DFT results

Compound  Space group  System  Method  Result  expt.
CoFeSi  Pnma  biaxially strained by +2.4% in the (010) plane  DFT (PBEsol)  lattice constant a 4.915 Å; lattice constant b 3.646 Å; lattice constant c 7.203 Å; density 7.351 g/cm³; mean distance to the nearest neighbour 2.310 Å; shortest distance from Co to its first shell of neighbours 2.282 Å  CoFeSi (Pnma): a = 4.942, b = 3.776, c = 7.172 Å (powder, Guinier X-ray diffraction, on the paper's own axes)
Br3F  Cmc21  pressurized to 2 GPa  HSE06+D3  lattice constant a 6.729 Å; lattice constant b 8.257 Å; lattice constant c 7.356 Å; density 4.205 g/cm³; mean distance to the nearest neighbour 2.102 Å; shortest distance from Br to its first shell of neighbours 1.865 Å  -
Na2TlInBr4  P2/m  P2/m order with 46% unlike pairs  DFT (PBEsol)  lattice constant a 7.526 Å; lattice constant b 4.345 Å; lattice constant c 7.837 Å; density 4.684 g/cm³; mean distance to the nearest neighbour 3.057 Å  -
Ag5Al2  P-1  -  DFT (PBEsol)  lattice constant a 4.828 Å; lattice constant b 4.927 Å; lattice constant c 5.013 Å; density 8.700 g/cm³; mean distance to the nearest neighbour 2.742 Å  -
alpha-B2O3  P3121  started as P3121  DFT (PBEsol)  lattice constant a 4.351 Å; lattice constant c 8.340 Å; density 2.536 g/cm³; mean distance to the nearest neighbour 1.372 Å; shortest distance from B to another atom 1.369 Å  a = 4.336, c = 8.34 Å, density 2.56 g/cm³ (B2O3-I (hexagonal))
ZrRb2ClBr5  I4mm  -  hybrid DFT (HSE06)  lattice constant a 7.692 Å; lattice constant c 10.72 Å; density 3.649 g/cm³; mean distance to the nearest neighbour 2.852 Å  -
SnTiZrPb3O9  Cm  biaxially strained by -1% in the (010) plane  DFT (r2SCAN)  lattice constant a 10.05 Å; lattice constant b 5.767 Å; lattice constant c 7.015 Å; density 8.365 g/cm³; mean distance to the nearest neighbour 2.070 Å; shortest distance from Sn to its first shell of neighbours 2.005 Å  -
C10H10Cl2CdN6O2  P-1  biaxially strained by +2.4% in the (001) plane  HSE06+D3  lattice constant a 3.838 Å; lattice constant b 6.640 Å; lattice constant c 14.05 Å; density 2.040 g/cm³; mean distance to the nearest neighbour 1.277 Å; shortest distance from H to its first shell of neighbours 1.008 Å  -
C8H8Fe2N8O4S2  P-1  pressurized to 0.5 GPa  r2SCAN+D3(BJ)  lattice constant a 6.190 Å; density 2.042 g/cm³; mean distance to the nearest neighbour 1.218 Å; change in volume -4.544 %  -
chalcopyrite ZnSiP2  I-42d  +1.6% biaxial strain in the (001) plane  hybrid DFT (HSE06)  lattice constant a 5.489 Å; lattice constant c 10.31 Å; density 3.324 g/cm³; mean distance to the nearest neighbour 2.297 Å; shortest distance from P to its first shell of neighbours 2.262 Å; longest distance from P to its first shell of neighbours 2.400 Å  unstrained ZnSiP2 (chalcopyrite, I-42d): a = 5.4, c = 10.441 Å (298 K), density 3.35 g/cm³ (pycnometric)
Hf2STe3  C2/m  +1% biaxial strain in the (100) plane  r2SCAN+D3(BJ)  lattice constant a 17.52 Å; lattice constant b 3.920 Å; lattice constant c 13.52 Å; density 6.987 g/cm³; mean distance to the nearest neighbour 2.698 Å; shortest distance from Hf to its first shell of neighbours 2.529 Å  -
La3In4Ge2  C2/m  -3% biaxial strain in the (001) plane  DFT (r2SCAN)  lattice constant a 11.89 Å; lattice constant b 4.403 Å; lattice constant c 9.229 Å; density 7.124 g/cm³; mean distance to the nearest neighbour 2.819 Å; shortest distance from In to its first shell of neighbours 2.661 Å  -
HMnOI  Pmc21  -  DFT (r2SCAN)  lattice constant a 3.766 Å; lattice constant b 6.525 Å; lattice constant c 11.04 Å; density 4.867 g/cm³; mean distance to the nearest neighbour 1.776 Å; shortest distance from I to its first shell of neighbours 2.895 Å  -
Al4CuNi4Ir  Cm  -  DFT (PBEsol)  lattice constant a 13.22 Å; lattice constant b 3.876 Å; lattice constant c 5.021 Å; density 8.291 g/cm³; mean distance to the nearest neighbour 2.449 Å; β of the conventional cell 111.3 °  -
IrCo5Ti6  Immm  uniaxial strain ∥ [010]: +2%  DFT (PBEsol)  lattice constant a 4.173 Å; lattice constant b 6.054 Å; lattice constant c 12.50 Å; density 8.142 g/cm³; mean distance to the nearest neighbour 2.550 Å; shortest distance from Ir to its first shell of neighbours 2.607 Å  -
Zn6S3Se2Te  R3m  -  DFT (r2SCAN)  lattice constant a 3.963 Å; lattice constant c 58.37 Å; density 4.856 g/cm³; mean distance to the nearest neighbour 2.387 Å  -